Computed values

[optB88-vdW] orthorhombic LaIr₂SnSb (space group Cmme), substitutional In on the Sn site, 1 of 6 replaced: DOS near E_F (about ±0.4 eV) = 0.636 states/eV per atom
[SevenNet-l3i5 (machine-learned potential)] Ba2Sr2P2O (space group I4/mmm), (100) surface, 9.6 Å film: E_surf = 0.5 J/m2
[HISS] tetragonal Fe₄Rh₅Zn (space group P4/mmm): net magnetization = 1.9 μB per atom
[r²SCAN] rhombohedral KIO₃ (space group R3c), substitutional Cd on the K site, 1 of 6 replaced: cell parameter a = 6.082 Å, unit-cell parameter c = 16.41 Å, average distance from the dopant site to its 6 nearest neighbors = 2.397 Å, lattice volume change on a per-atom basis = -1.440 %
[MEAM (force field)] Ti2Co (space group I4/mcm) (remark: doubtful: it relaxed to a cell whose proportions differ from the given one's by over 8%): volume = 14 Å³/atom; vs lab value: Ti2Co (Fd-3m): volume 12.70 Å³/atom (diffraction)
[r2SCAN+SOC] CaLa2Te3 (space group P-3m1), (10-10) surface, 3.9 Å film: work function φ = 3.7 eV
[PBEsol] orthorhombic NiCuAl (space group Cmcm): incompressibility = 169 GPa
[vdW-DF3-opt1] (112̄0) rhombohedral MgB surface (space group R3̄m), 4.7 Å thick layer: work function φ = 3.9 eV
[BEEF-vdW] VW, (100) thin film, approximately 8 Å thick: DOS near E_F (about ±0.2 eV) = 1.163 states/eV per atom, spin polarization near the Fermi level = 21.52 %, highest spin moment of any atom = 1.319 μB
[r²SCAN] (100) orthorhombic LaZn₄ surface (space group Cmcm), 6.2 Å thick layer: ⟨d_NN⟩ = 2.617 Å, film thickness (nucleus to nucleus) = 5.575 Å, minimum interatomic distance = 2.431 Å
[r²SCAN] (010) triclinic La₈CuSn₂ surface (space group P1̄), 6.4 Å thick layer: DOS near E_F (about ±0.2 eV) = 0.862 states/eV per atom
[r2SCAN+D3(BJ)] orthorhombic Li₃NbO₄ (space group Pmn2₁): calculated widest DOS gap near the Fermi level E_F = 5.683 eV, calculated energy of the lowest unoccupied state relative to the highest occupied state = 5.683 eV